Simulation summary

crystal  space group  case  functional  result  experiment
BiS$_{2}$Tl  No. 166  at 4 gigapascals  GGA-PBEsol  shear modulus (Hill average) 28.81 GPa; Young's modulus (Hill average) 75.43 GPa; elastic constant C11 109.9 GPa; elastic constant C12 37.70 GPa; elastic constant C13 54.44 GPa; elastic constant C33 81.02 GPa  -
Mg$_{3}$STe$_{2}$  No. 119  -  PET-MAD-S 1.6+D3(BJ) (machine-learned potential)  shear modulus (Hill average) 16.15 GPa; Young's modulus (Hill average) 43.02 GPa; elastic constant C11 69.95 GPa; elastic constant C12 22.99 GPa; elastic constant C13 36.02 GPa; elastic constant C33 53.69 GPa  -
InNaO$_{2}$  No. 166  -  GGA-PBEsol  shear modulus (Hill average) 58.31 GPa; Young's modulus (Hill average) 146.2 GPa; elastic constant C11 221.8 GPa; elastic constant C12 74.73 GPa; elastic constant C13 44.77 GPa  -
cubic GaSb  -  at 1 gigapascals  PET-OMAD-S (machine-learned potential)  shear modulus (Hill average) 26.15 GPa; Young's modulus (Hill average) 67.32 GPa; elastic constant C11 75.22 GPa; elastic constant C12 41.48 GPa; elastic constant C44 35.08 GPa; Poisson's ratio (Hill average) 0.287  GaSb (F-43m) at ambient pressure: shear modulus 34.2 GPa (isotropic average of measured elastic constants), C11 88.34 GPa (single crystal, 300 K), C12 40.33 GPa (298 K, ultrasonic wave velocities); GaSb (zinc blende, F-43m) at ambient pressure: C44 43.22 GPa (single crystal, 296 K, ultrasound); GaSb (zincblende, F-43m) at ambient pressure: Young's modulus 88 GPa (isotropic polycrystal average), Poisson's ratio 0.31
rock-salt MgO  -  under +3.38% shear between [001] and [110]  GGA-PBEsol  shear modulus (Hill average) 124.6 GPa; Young's modulus (Hill average) 295.8 GPa; energy relative to the unstrained cell 4.810 meV/atom; shear stress 4.874 GPa; Poisson's ratio (Hill average) 0.187  unstrained MgO (Fm-3m): Young's modulus 332 GPa (298 K, Irtran 5); unstrained MgO (periclase, Fm-3m): Poisson's ratio 0.182 (298 K, isotropic average from single crystal, ultrasonic interferometry); unstrained MgO (rock salt, Fm-3m): shear modulus 130 GPa (293 K)
AlCuNi  No. 156  -  PET-OMat-S (machine-learned potential)  shear modulus (Hill average) 52.02 GPa; Young's modulus (Hill average) 138.1 GPa; elastic constant C11 199.9 GPa; elastic constant C12 98.11 GPa; elastic constant C13 84.05 GPa; elastic constant C33 279.2 GPa  -
zincite (OZn)  -  at 8 gigapascals  PET-OMAD-S (machine-learned potential)  shear modulus (Hill average) 31.94 GPa; Young's modulus (Hill average) 90.45 GPa; elastic constant C11 225.1 GPa; elastic constant C12 165.7 GPa; elastic constant C13 147.7 GPa; elastic constant C33 245.8 GPa  OZn (P63mc) at ambient pressure: Young's modulus 120 GPa (303 K), C11 209.7 GPa (single crystal, 300 K), C12 121.1 GPa (single crystal); OZn (hexagonal, P63mc) at ambient pressure: C13 101.3 GPa (single crystal, 293 K, ultrasonic), C33 221 GPa (single crystal, 293 K, ultrasonic); OZn (zincite, P63mc) at ambient pressure: shear modulus 44.2 GPa (polycrystal, 298 K, 99% dense, ultrasonic interferometry)
wurtzite MgTe  -  -  GGA-PBEsol  shear modulus (Hill average) 11.13 GPa; Young's modulus (Hill average) 30.31 GPa; elastic constant C11 52.57 GPa; elastic constant C12 31.04 GPa; elastic constant C13 26.26 GPa  -